{"formula": "Na-In compound NaIn3", "sg": "Pnma, #62", "case": "(010) surface plane", "xc": "r²SCAN", "surface energy σ [J m⁻²]": 0.40}
{"formula": "NiFe2O4 (nickel iron oxide)", "sg": "Pmma, #51", "experiment": "NiFe2O4 (Fd-3m): density = 5.38 g/cm³ (theoretical (fully dense) density)", "xc": "r²SCAN+U", "crystal density [g cm⁻³]": 5.26}
{"formula": "C19N", "sg": "P-1, #2", "xc": "r²SCAN+rVV10", "G-modulus [GPa]": 122, "E-modulus [GPa]": 294}
{"formula": "BaSbS3", "sg": "P21/c, #14", "xc": "vdW-DF-cx", "average volume per atom [A^3/atom]": 26.3}
{"formula": "CoNi5Ga3GeAs2", "sg": "Pmn21, #31", "xc": "r²SCAN", "formation energy from the elements [eV per atom]": -0.29}
{"formula": "RbMoO2 (rubidium molybdenum oxide)", "sg": "R-3m, #166", "xc": "r²SCAN+U", "G-modulus [GPa]": 58, "E-modulus [GPa]": 148}
{"formula": "Ba3Ni3As4", "sg": "C2", "xc": "r²SCAN", "net magnetization [Bohr magnetons per atom]": 0.00}
{"formula": "YMnBO5", "sg": "P-1", "xc": "r²SCAN+U", "maximum local magnetic moment [Bohr magnetons]": 2.44, "μ_0M_s [T]": 0.00, "lowest energy among non-FM spin configurations, referenced to FM [meV per magnetic atom]": -29.5}
{"formula": "NiFeHTeO6", "sg": "Pc, #7", "xc": "r²SCAN+U", "average volume per atom [A^3/atom]": 9.9}
{"formula": "Ta-Os-Au compound Ta24Os5Au3", "sg": "C222, #21", "case": "(010) surface plane", "xc": "r²SCAN", "surface energy σ [J m⁻²]": 2.97}
{"formula": "Y3WN5 (yttrium tungsten nitride)", "sg": "R-3m, #166", "xc": "r²SCAN", "formation energy from the elements [eV per atom]": -1.46}
{"formula": "BeCN2", "sg": "I-42d, #122", "xc": "r²SCAN+rVV10", "average volume per atom [A^3/atom]": 9.3}
{"formula": "TiW2O6 (titanium tungsten oxide)", "sg": "Pbcn, #60", "xc": "r²SCAN+U", "formation energy from the elements [eV per atom]": -2.39}
{"formula": "MnFe11B24", "sg": "Pm", "xc": "r²SCAN", "crystal density [g cm⁻³]": 6.03, "formation energy with respect to competing phases [meV/atom]": 63, "cohesive energy E_c [eV per atom]": 5.77, "electronic density of states at the Fermi level N(E_F) [per eV per atom]": 0.18}
{"formula": "InCr2BS6", "sg": "P-1, #2", "xc": "r²SCAN+rVV10", "average volume per atom [A^3/atom]": 18.9}
{"formula": "Sc-Rh-Cu compound ScRhCu2", "sg": "P1, #1", "case": "no spin", "xc": "r²SCAN", "calculated E_g [eV]": 0.00}
{"formula": "Sc-Fe compound Sc3Fe2", "sg": "P4132, #213", "xc": "r²SCAN", "B_0 [GPa]": 70}
{"formula": "TaNb3V2Se16S2", "sg": "Pm", "xc": "r²SCAN+rVV10", "maximum local magnetic moment [Bohr magnetons]": 1.16, "μ_0M_s [T]": 0.00, "magnitude of the spin polarization at the Fermi level [%]": 0.00, "lowest energy among non-FM spin configurations, referenced to FM [meV per magnetic atom]": -15.1}
{"formula": "Sc3GaN4", "sg": "R-3m", "xc": "r²SCAN", "net magnetization [Bohr magnetons per atom]": 0.00}
{"formula": "W20AlSi9 (tungsten aluminum silicide)", "sg": "I422, #97", "xc": "r²SCAN", "formation energy from the elements [eV per atom]": -0.11}
{"formula": "Ti-Mn-Ir compound TiMn3Ir4", "sg": "Cmmm, #65", "xc": "SCAN", "formation energy from the elements [eV per atom]": -0.66}
{"formula": "Pt-Hg compound PtHg", "sg": "C2/m, #12", "xc": "a Pourbaix diagram (r²SCAN, with tabulated energies of ions and oxides)", "atomic fraction lost to dissolution or gas evolution at pH 1 and 0.8 V (excluding O and H) [%]": 0.00, "V(O-containing solid products)/V(parent) at pH 1, E = 0.8 V": 0.0, "Gibbs free energy relative to the stable Pourbaix phases at 0.8 V and pH 1 [eV per atom]": 0.07}
{"formula": "Ta5Ge (tantalum germanide)", "sg": "C2/m, #12", "xc": "r²SCAN", "net magnetization [Bohr magnetons per atom]": 0.00}
{"formula": "Sr2Co2ScN3 (strontium cobalt scandium nitride)", "sg": "P2/m, #10", "xc": "r²SCAN", "average volume per atom [A^3/atom]": 16.1}